First-principles data

1. SC16 GaAs (#205): GFN1-xTB (tight binding) empirically predicted hardness H_V 5.037 GPa, aggregate compressional wave velocity V_P 4.255 km/s, polycrystalline transverse sound velocity 2.477 km/s, θ_D^el 291.6 K; vs measured: GaAs (F-43m): transverse speed of sound 3.35 km/s (single crystal, 300 K, piezoelectrically active shear mode), Debye temperature 363 K (single crystal, 300 K, calorimetric); GaAs (cubic, F-43m): Knoop hardness 750 kgf/mm² (298 K), longitudinal speed of sound 5.2 km/s
2. Ca8Co (Fm-3m), +1.5% uniaxial strain along [110]: DFT-HSE06 (remark: doubtful) DOS within ~0.2 eV of E_F 0.591 states/eV per atom
3. Ca3PbH2 (Cmcm): DFT-r2SCAN calculated energy band gap 0.4 eV
4. BiIn3O7 (#63): SevenNet-0 (machine-learned potential) isotropic shear modulus μ (Hill approximation) 46.66 GPa, Young's modulus (Voigt–Reuss–Hill average) 127.0 GPa, ν_VRH 0.360, aggregate compressional wave velocity V_P 5.345 km/s, polycrystalline transverse sound velocity 2.496 km/s, θ_D^el 352.2 K
5. Sn2CdNa6 (#12), under 6 GPa pressure: DFT-PBEsol DOS within ~0.2 eV of E_F 0.167 states/eV per atom
6. SnNiAuAg (#156), under 5 GPa pressure: DFT-PBEsol DOS within ~0.2 eV of E_F 0.398 states/eV per atom
7. Rb2PbSn2Se4 (C2/m): DFT-HSE06 calculated minimum direct band gap 1.276 eV
8. Mg6Si2NF (#225), biaxial ε_∥ = -1.6%, (111) plane: TPSS cell volume per atom 15 Å3/atom
9. Zr3PbSrO8 (#8): DFT-HSE06 unit-cell edge length a 12.06 Å, b 6.514 Å, unit-cell parameter c 5.514 Å, density 5.700 g/cm3, mean NN distance 2.127 Å, lattice parameter β (conventional cell) 110.5 deg
10. CdZrF6 (R-3): DFT-PBEsol (remark: doubtful: the cell is unstable against strain in DFT) second-order elastic constant C11 5.26 GPa, second-order elastic constant C12 -25.13 GPa, second-order elastic constant C13 -11.68 GPa, second-order elastic constant C33 9.05 GPa, second-order elastic constant C44 -7.30 GPa
11. Sn4Pd8CaSr (#97): SevenNet-0 (machine-learned potential) cell volume per atom 20 Å3/atom
12. AlInS3 (#161), under biaxial strain of +2% in the (0001) plane, other dimensions fixed: mBJ calculated energy band gap 2.4 eV
13. Ti3Co4Cu (R-3m): DFT-PBEsol second-order elastic constant C33 324.4 GPa, second-order elastic constant C44 37.65 GPa, ν_VRH 0.412, aggregate compressional wave velocity V_P 5.772 km/s, polycrystalline transverse sound velocity 2.237 km/s, θ_D^el 330.1 K
14. TaHfBa2O6 (#123): BLYP DOS within ~0.2 eV of E_F 0.237 states/eV per atom
15. Mg3GeS2Se2 (#65): DFT-PBEsol electron effective mass m* 0.26 m₀
16. Co7Cr (#123), biaxial ε_∥ = +3%, (001) plane: DFT-PBEsol (remark: doubtful) unit-cell edge length a 5.047 Å, unit-cell parameter c 3.327 Å, density 9.102 g/cm3, mean NN distance 2.438 Å, shortest bond length from Co to its first coordination sphere 2.437 Å, maximum first-shell bond length around cobalt 2.528 Å
17. Al3Sc2BN6 (#146), biaxial ε_∥ = +1%, (0001) plane: DFT-r2SCAN cell volume per atom 11 Å3/atom
18. AlGaInSb3 (#8): DFT-PBEsol (remark: doubtful: the gap is so narrow that the bands may be inverted) hole conductivity effective mass (directional harmonic mean) 0.056 m₀
19. Sn3GeO8 (#71), biaxial ε_∥ = -2.4%, (001) plane: DFT-HSE06 threshold energy for strong absorption (10 per micrometer) 5.660 eV, 589 nm reflectivity 8.961 %, RI at 589 nm 1.855, extinction coefficient κ (λ = 589 nm) 0.000, RI at 193 nm 2.056, extinction coefficient κ (λ = 193 nm) 0.209
20. C8H12Cl4N4O2V2 (P-1), at 1 GPa: HSE06+D3 cell volume per atom 12 Å3/atom; vs measured: C8H12Cl4N4O2V2 (P-1) at ambient pressure: volume 13.76 Å³/atom (120 K, diffraction)
21. Hf8Ru3Pd (P4/mmm): BLYP DOS within ~0.4 eV of E_F 0.831 states/eV per atom
22. Lu6O3N2 (#12), biaxial ε_∥ = -0.75%, (100) plane: DFT-r2SCAN maximum first-shell bond length around lutetium 2.378 Å, ε_⊥ (normal to the (100) plane) 0.476 %
23. W3Hf2Ta3 (#71): optB86b-vdW DOS within ~0.2 eV of E_F 1.039 states/eV per atom
24. CoBr3 (#12): RS-DDH calculated minimum direct band gap 2.369 eV
25. AlNa2H5 (#123), biaxial ε_∥ = +2.4%, (110) plane: DD-PBE0 calculated energy band gap 4.3 eV
26. Sn3TiS2Se4Te2 (#156), using the TiMo3S2Se4Te2 cell parameters: r²SCAN+D3(BJ) mean NN distance 2.666 Å, mean distance d_avg of the 6 nearest atoms from the Sn site 2.642 Å
27. PbSi7C3Ge5 (#160): HSE12 cell volume per atom 18 Å3/atom
28. Cu2ZnSnS3Se (Cc), +1% biaxial strain in the (001) plane: PET-MAD-S 1.6 (machine-learned potential) cell volume per atom 21 Å3/atom
29. HgFeRh4Al2 (P4/mmm): r²SCAN+rVV10 DOS within ~0.2 eV of E_F 0.202 states/eV per atom, spin polarization near the Fermi level -18.64 %, maximum spin magnetic moment on a single atom 3.457 Bohr magnetons
30. Ru3Zn2Sn (P-3m1): PET-OMat-S (machine-learned potential) lowest zone-center optical phonon frequency (negative if imaginary) 82.58 1/cm
31. SnHgBeSe4 (#82): DFT-r2SCAN electron effective mass m* 0.13 m₀
32. Al2Co2RhRuTi2 (#115): vdW-DF-cx total magnetic moment per atom 0.0 μB/atom